According to B3LYP, BaNd2Ti3O10 [P21/m] (remark: it relaxed far from the starting structure) has a volume of 14 Å³/atom. As measured, BaNd2Ti3O10 (P21/m) has a volume of 12.99 Å³/atom (diffraction). According to r2SCAN, AgIO3 [Pca21] has a volume of 16 Å³/atom. When it is measured, the volume is 15.94 Å³/atom (diffraction). According to r2SCAN, Cu6 La4 Mn1 S10 [P-1, triclinic] has a volume of 19 Å³/atom. In experiments on it, the volume is 19.36 Å³/atom (diffraction). At the r2SCAN-L level, CsPbI2Br [Pnma] shows a volume of 46 Å³/atom. When CsPbI2Br (P21/m) is measured, the volume is 48.16 Å³/atom (295 K, diffraction). According to LAK, Eu1 Ge3 Ir1 [I4mm, tetragonal] has a volume of 20 Å³/atom. At the rVV10 level, gray arsenic [R-3m, rhombohedral] shows a volume of 24 Å³/atom. When it is measured, the volume is 21.52 Å³/atom (299 K, diffraction). At the rVV10 level, hcp technetium shows a volume of 15 Å³/atom. When it is measured, the volume is 14.30 Å³/atom (diffraction). At the HSE06 level, rock-salt tantalum(III) nitride shows a volume of 10 Å³/atom. Experiment gives TaN (P6/mmm) a volume of 11.28 Å³/atom (diffraction).